First-principles data

Within PBE, Ge3Si3N8 (Pm) (ε_biax = -1.2% in the (100) plane) is found to have an average of the two in-plane principal stresses (tension taken as positive) of -4.846 GPa.

TiSiO4 (F222) was studied in SevenNet-0+D3(BJ) (machine-learned potential), where its lowest q = 0 optical phonon frequency ν_opt (minus sign if imaginary) equals 15.94 cm-1.

Within PBE, ZnPb2S2Te (I4mm) is found to have a near-Fermi-level density of states (DOS, window half-width ≈ 0.2 eV) of 0.200 states/eV per atom.

Within LDA, HgSb3 (Pm-3m) (at the lattice parameters of HgBi3) (remark: doubtful) is found to have an average Fermi velocity of 5.101 10⁵ m/s.

Within r2SCAN, Pt3PdGeSi3 (Pm) (+0.5% biaxial strain in the (010) plane) is found to have a unit-cell edge length a of 5.688 Å, a cell parameter along the b axis of 3.579 Å, a lattice constant c of 6.071 Å, a D_calc of 11.40 g/cm3, a mean nearest-neighbour distance of 2.433 Å and a shortest Pd–X distance (X in the first shell) of 2.464 Å.

Within PBE, Al7Ag4Co (P2/m) (pressurized to 4 GPa) is found to have a D_calc of 5.814 g/cm3, a mean nearest-neighbour distance of 2.553 Å and an Ag-site bond length averaged over the 10 nearest neighbours of 2.778 Å.

Within PBEsol, AlInN2 (I-42d) (ε_biax = +2.4% in the (001) plane) is found to have a unit-cell edge length a of 4.812 Å, a lattice constant c of 8.919 Å, a D_calc of 5.461 g/cm3, a mean nearest-neighbour distance of 1.976 Å, a shortest Al–X distance (X in the first shell) of 1.909 Å and a longest Al bond length in the first coordination shell of 1.909 Å.

Within PBEsol, InAlPSb (P3m1) (on the lattice of InGaPSb) is found to have a near-Fermi-level density of states (DOS, window half-width ≈ 0.2 eV) of 0.095 states/eV per atom.

NiCo2Ru (P4/mmm) was studied in PBEsol (remark: not the ground state), where its near-Fermi-level density of states (DOS, window half-width ≈ 0.2 eV) equals 1.440 states/eV per atom, its average Fermi velocity equals 2.643 10⁵ m/s, its spin polarization near E_F equals -33.10 %, its max. atomic spin moment m_s equals 1.102 μB, its unscreened plasma energy averaged over polarisation directions equals 6.074 eV and its ħω_p,ab equals 6.466 eV.

YAl3O6 (R3) (-3.6% uniaxial strain along [0001], other dimensions held) was studied in MACE-MPA-0 (machine-learned potential) (remark: without LO-TO splitting), where its top zone-centre optical mode equals 774 cm-1.

Within MACE-MPA-0+D3(BJ) (machine-learned potential), BaSrHfZrO6 (P2/m) (at 8 GPa) is found to have a volume per atom of 14 Å³ per atom.

Al2PAs (R3m) (pressurized to 2 GPa) was studied in LAK, where its calculated E_gap equals 2.1 eV.

Within PBE, Mg3ZnS4 (Pm-3m) (on the lattice of Mg3ZnSe4) (remark: without LO-TO splitting) is found to have a top zone-centre optical mode of 217 cm-1.

Within SCAN, SiGe (P3m1) (-0.75% uniaxial strain along [0001]) is found to have an E_strained − E_unstrained of 0.766 meV atom⁻¹ and an applied uniaxial stress (σ > 0 for tension) of -1.569 GPa.

Within rSCAN, NiTi3Si4 (Pm) is found to have a near-Fermi-level density of states (DOS, window half-width ≈ 0.2 eV) of 0.443 states/eV per atom.

Within HSE06, a sheet of TiBr2 (uniaxial strain of -1.2% parallel to the shortest primitive vector) is found to have a calculated lowest direct band-gap energy E_dir of 0.952 eV.

Within SevenNet-0 (machine-learned potential), Cs2FCl (R-3m) (ε_biax = +1.2% in the (0001) plane) is found to have an E_strained − E_unstrained of 0.896 meV atom⁻¹ and an average of the two in-plane principal stresses (tension taken as positive) of 0.328 GPa.

Within PBE, SnMg2SiO6 (R3) (remark: doubtful: it includes the strain energy of another functional's geometry) is found to have a formation energy of -2.3 eV/atom.

ScGa2Al2N5 (R3m) (at 2.5 GPa) was studied in SCAN, where its electron effective mass m* equals 0.25 m0.

Within PBEsol, TaTi3Si4 (Pmmm) is found to have a formation energy of -0.5 eV/atom.

Within PBE+D3(BJ), 2H-WSSe (P63mc) is found to have a Voigt–Reuss–Hill shear modulus of 47.86 GPa, a VRH Young's modulus of 114.4 GPa, a second-order elastic constant C11 of 227.1 GPa, a second-order elastic constant C12 of 44.18 GPa and a second-order elastic constant C13 of 12.20 GPa.

Within HSEsol, a sheet of Sb2SeTe2 is found to have an IP of 5.2 eV.

rock salt GaP (Fm-3m) was studied in MACE-MPA-0 (machine-learned potential), where its volume per atom equals 17 Å³ per atom. In the lab, GaP (F-43m) shows a volume of 20.24 Å³/atom (diffraction).

Within SCAN, SnRuCa2O6 (P4/mmm) (at the lattice parameters of Pb2RuSnO6) (remark: doubtful: a missing or small moment may come from starting with too little spin, or none) is found to have a near-Fermi-level density of states (DOS, window half-width ≈ 0.2 eV) of 0.486 states/eV per atom and a max. atomic spin moment m_s of 0.000 μB.

CdCoO2 (R-3m) (-3.6% biaxial strain in the (11-20) plane) was studied in HSE06, where its total magnetic moment per atom equals 0.8 Bohr magnetons per atom.

Within AM05, HfCoGe2Si2 (R3m) (-1% biaxial strain in the (11-20) plane) is found to have a volume per atom of 16 Å³ per atom.

Mg3SbBi (P3m1) (ε_biax = -0.8% in the (0001) plane) was studied in PBEsol, where its E_strained − E_unstrained equals 1.013 meV atom⁻¹ and its average of the two in-plane principal stresses (tension taken as positive) equals -0.775 GPa.

Within PBEsol, ZnSiN2 (P3m1) (remark: without LO-TO splitting) is found to have a top zone-centre optical mode of 1001 cm-1.

Within TPSS, AlGa3O6 (Cm) (-1% biaxial strain in the (010) plane) (remark: doubtful) is found to have a harmonic mean of the directional hole effective masses of 3.089 m0.

ZrBaSb6 (C2/m) (ε_biax = -2.4% in the (001) plane) was studied in PBE, where its near-Fermi-level density of states (DOS, window half-width ≈ 0.2 eV) equals 0.346 states/eV per atom, its E_strained − E_unstrained equals 5.735 meV atom⁻¹ and its average of the two in-plane principal stresses (tension taken as positive) equals -1.133 GPa.

CuCrNI (R3m) (at 4 GPa) was studied in rev-vdW-DF2 (remark: not the ground state), where its change in cell volume equals -6.633 %.

Tl2CuSr2O6 (Cmce) (-2.4% strain applied along the [010] axis) was studied in PBEsol, where its volume per atom equals 14 Å³ per atom.